Crystal  Symmetry  System  Theory  Remark  Result  experimental value
Co2WCl7  P2/c  element: W  PBEsol+U+V (U and V by linear response)  -  largest moment of an atom by PBEsol+U+V 2.68 μB  -
PdPtS2  P42/m  -  HSEsol  -  theoretical least direct gap 1.01 eV; theoretical band gap with spin-orbit coupling 0.85 eV; density 9.11 g/cm³; energy above competing phases 12 meV/atom  -
orthorhombic Mn2FeGe2  Pmma, orthorhombic  -  r2SCAN meta-GGA  -  volume 14.5 Å³/atom  -
tetragonal TaW2Ni2C3  I4/mmm, tetragonal  -  r2SCAN meta-GGA  -  density 13.56 g/cm³; cohesive energy 7.04 eV/atom; states at Fermi level 0.30 per eV per atom  -
cubic RbYMgF6  F-43m, cubic  -  r2SCAN meta-GGA  -  volume 16.2 Å³/atom  -
tetragonal La2Mn7O10  I-4m2, tetragonal  -  r²SCAN+U  the magnetic order is undecided  largest atomic moment 4.09 μB; magnetisation 0.22 T; lead of parallel spins over the best other order -106 meV per magnetic atom  -
TbOBr  P4/nmm  -  DFT (PBE)  4f moments left out  net moment 0.00 μB/atom  -
LiMnSnO4  Imma  -  DFT (PBE)  -  volume 11.9 Å³/atom  -
tetragonal BeNi2OF4  I4_1/amd, tetragonal  -  a test of r²SCAN+U's magnetic order (no splitting calculated)  -  mean altermagnetic splitting in HSE06 0.000 eV  -
tetragonal YOCl (yttrium oxychloride)  P4/nmm, tetragonal  -  HSE06+D3  -  energy of formation -3.41 eV/atom  formation enthalpy -1020 kJ/mol (powder, 298 K, oxide melt drop solution calorimetry)
KZnP  P63/mmc  -  a fit to the RPA's screening (on r²SCAN's bands)  -  inverse range of the screening 1.17 Å⁻¹  -
orthorhombic LiPO3 (lithium metaphosphate)  Pbcm, orthorhombic  -  r2SCAN meta-GGA  -  volume 11.8 Å³/atom  LiPO3 (P21/c): volume 11.91 Å³/atom (diffraction)
rhombohedral Mn3B  R-3m, rhombohedral  -  r2SCAN meta-GGA  -  energy of formation 0.43 eV/atom  -
Na2Sr2NCl3  R-3m  -  HSE06 under pressure (with r²SCAN's cells and pressures)  -  HSE06 gap's slope with the logarithm of the volume -4.34 eV; least direct HSE06 gap's slope with the logarithm of the volume -4.46 eV  -
cubic NaMn7O12  -  -  PBEsol+DMFT at 600 K  -  magnetic ions' share of the states at the poorer edge of the gap by DMFT, taken as 0 if there is no gap or a wide band sets it 0.0 %; mean lasting moment of the Mn atoms by DMFT 3.6 μB  -
tetragonal Tl2NiF4  I4/mmm, tetragonal  -  r²SCAN+U  -  density 7.83 g/cm³; energy above competing phases -13 meV/atom  -
monoclinic K2CoFeTe3  Cm, monoclinic  -  r2SCAN meta-GGA  -  largest atomic moment 3.40 μB; magnetisation 0.00 T; lead of parallel spins over the best other order -55 meV per magnetic atom  -
hexagonal Hf3Co3Ga3H2  P-62m, hexagonal  -  r2SCAN meta-GGA  -  density 10.99 g/cm³; energy above competing phases -9 meV/atom; cohesive energy 4.72 eV/atom; states at Fermi level 0.30 per eV per atom  -
trigonal LiI7O18  P3, trigonal  -  r²SCAN+rVV10  -  density 5.22 g/cm³; cohesive energy 2.81 eV/atom  -
orthorhombic VMn4Fe3Al3  Cmcm, orthorhombic  -  r2SCAN meta-GGA  -  density 6.17 g/cm³; energy above competing phases 101 meV/atom; cohesive energy 4.01 eV/atom; states at Fermi level 0.22 per eV per atom  -
HoO(OH)  R3m  -  r²SCAN+rVV10  4f moments left out  net moment 0.00 μB/atom  -
orthorhombic LuYAl2O6  Pmn2_1, orthorhombic  -  GW (G0W0@r²SCAN)  -  theoretical band gap 8.70 eV  -
cubic SbBO3  P2_13, cubic  -  r2SCAN meta-GGA  -  net moment 0.00 μB/atom  -
CsFe2O3(OH)  P21  -  DFT (PBE)  -  largest atomic moment 3.14 μB; magnetisation 0.00 T; lead of parallel spins over the best other order -722 meV per magnetic atom  -